DFT results

We ran DFT-r2SCAN on YTiNbO₆ (No. 14) and found that its E_form is -3.41 eV per atom. We ran DFT-r2SCAN on Ti8NiSb2 (C2/m) and found that its E_form is -0.32 eV per atom. When CaGd2S2F4 (I4/mmm) is calculated with DFT-r2SCAN, the E_form is -3.62 eV per atom. When Ca₃GaAs₃ (No. 64) is calculated with r2SCAN+rVV10, the E_form is -1.19 eV per atom. When VSb2 (I4/mcm) is calculated with DFT-r2SCAN, the E_form is -0.09 eV per atom. In the lab, ErOCl (R-3m) shows a formation enthalpy of -1003 kJ/mol (powder, 298 K, oxide melt drop solution calorimetry). When ErOCl (No. 166) is calculated with r2SCAN+rVV10, the E_form is -3.57 eV per atom. We ran DFT-r2SCAN on AgCu₃S₃ (No. 148) and found that its E_form is -0.18 eV per atom. Experimentally, MnTe2 (Pa-3) has a formation enthalpy of -125.6 kJ/mol. When MnTe₂ (manganese ditelluride) (No. 166) is calculated with r2SCAN+rVV10, the E_form is -0.36 eV per atom. We ran DFT-r2SCAN on Ca₂Pd₅Au₂In (No. 127) and found that its E_form is -0.61 eV per atom. We ran DFT-r2SCAN on K₂CdHfS₄ (No. 10) and found that its E_form is -1.47 eV per atom. We ran DFT-r2SCAN on KIrV₂O₈ (No. 12) and found that its E_form is -1.99 eV per atom. We ran DFT-r2SCAN on Hf₂TiPtN (No. 123) and found that its E_form is -1.28 eV per atom. When Ti₃Fe₈Al (No. 156) is calculated with DFT-r2SCAN, the E_form is -0.20 eV per atom. We ran r2SCAN+U on Tl3Mg2NiF9 (P-3m1) and found that its E_form is -2.78 eV per atom. When CsKPb₂Cl₆ (No. 146) is calculated with r2SCAN+rVV10, the E_form is -1.78 eV per atom. We ran DFT-r2SCAN on V₄GaGeN₂ (No. 187) and found that its E_form is -0.83 eV per atom. We ran r2SCAN+rVV10 on Tl6CdCl8 (Fm-3m) and found that its E_form is -1.22 eV per atom. When NaEu(SeO₄)₂ (No. 2) is calculated with DFT-r2SCAN, the E_form is -1.52 eV per atom. When Zr₆CoPt₂ (No. 38) is calculated with DFT-r2SCAN, the E_form is -0.56 eV per atom. When RaEu₂F₈ (No. 12) is calculated with DFT-r2SCAN, the E_form is -4.05 eV per atom. We ran DFT-r2SCAN on In6GaSn (P-1) and found that its E_form is 0.04 eV per atom. When PrCo9Si4 (I4/mcm) is calculated with DFT-r2SCAN, the E_form is -0.38 eV per atom. We ran DFT-r2SCAN on GdYbS₃ (No. 63) and found that its E_form is -2.19 eV per atom. We ran DFT-r2SCAN on Ba₃In₂Sn₉ (No. 71) and found that its E_form is -0.37 eV per atom. We ran r2SCAN+rVV10 on Cs2HgZn2Se4 (C2/m) and found that its E_form is -0.94 eV per atom. We ran DFT-r2SCAN on Ca₃RhZn₈ (No. 160) and found that its E_form is -0.26 eV per atom. When RbTlSiSe₃ (No. 12) is calculated with r2SCAN+rVV10, the E_form is -0.86 eV per atom. We ran DFT-r2SCAN on TlIn₂AlF₆ (No. 2) and found that its E_form is -2.66 eV per atom. When Tl₃CrSb₂Se₆ (No. 12) is calculated with r2SCAN+rVV10, the E_form is -0.48 eV per atom. We ran DFT-r2SCAN on MnNi₆Sn (No. 187) and found that its E_form is -0.11 eV per atom. We ran DFT-r2SCAN on ZrTi₂Ni₂Pd₂As₄ (No. 6) and found that its E_form is -0.80 eV per atom. When NiCr(PO4)2 (P21/m) is calculated with r2SCAN+U, the E_form is -2.13 eV per atom.